We ran HSE06 on K2MnI5Br [I4mm] and found that its mean atomic volume is 39.2 Å3/atom.
When cubic Ag4 In4 Ti3 Zr1 [P-43m] is calculated with SG4, the mean atomic volume is 20.8 Å3/atom.
We ran rVV10 on trigonal Pt1 S2 Se2 Ti1 [P-3m1] and found that its mean atomic volume is 20.9 Å3/atom.
When rhombohedral Ba1 La2 O6 Sn1 [R3] is calculated with r2SCAN+SOC, the mean atomic volume is 16.9 Å3/atom.
When cubic cadmium(II) oxide [Fm-3m] (under biaxial strain of -2.25% in the (110) plane) is calculated with PET-OMAD-S (machine-learned potential), the mean atomic volume is 12.7 Å3/atom. In experiments on unstrained CdO (Fm-3m), the volume is 12.94 Å³/atom (diffraction).
We ran PBEsol on Ti4RhCu3 [P4mm] and found that its mean atomic volume is 14.1 Å3/atom.
We ran r2SCAN on monoclinic Nb6 W1 [C2/m] and found that its mean atomic volume is 17.7 Å3/atom.
We ran HSE06 on Ba3NbSn2O9 [P-3m1] and found that its mean atomic volume is 14.5 Å3/atom.
We ran rVV10 on ZrTe2Se [P21/m] and found that its mean atomic volume is 28.1 Å3/atom.
When tetragonal Al1 Ga2 Ni3 [P4/mmm] is calculated with r2SCAN-L, the mean atomic volume is 12.0 Å3/atom.
When CoPS [P213] is calculated with r2SCAN, the mean atomic volume is 13.2 Å3/atom.
We ran LDA on tetragonal Hg1 K2 Se4 Si1 [I-42m] (+1.2% uniaxial deformation along [001]) and found that its mean atomic volume is 25.2 Å3/atom.
We ran rSCAN on hexagonal Ir1 La1 [P6₃/mmc] and found that its mean atomic volume is 25.1 Å3/atom.
When tetragonal Ir1 Rh1 Sc1 Si2 [I-4m2] is calculated with HSE06, the mean atomic volume is 15.4 Å3/atom.
We ran MS1 on tetragonal lanthanum vanadate [I4₁/a] and found that its mean atomic volume is 13.6 Å3/atom. Measurements on LaVO4 (P21/c) find a volume of 13.90 Å³/atom (293 K, diffraction).
When monoclinic Ba2 La2 O2 S1 Se2 [C2/m] is calculated with PBEsol, the mean atomic volume is 26.1 Å3/atom.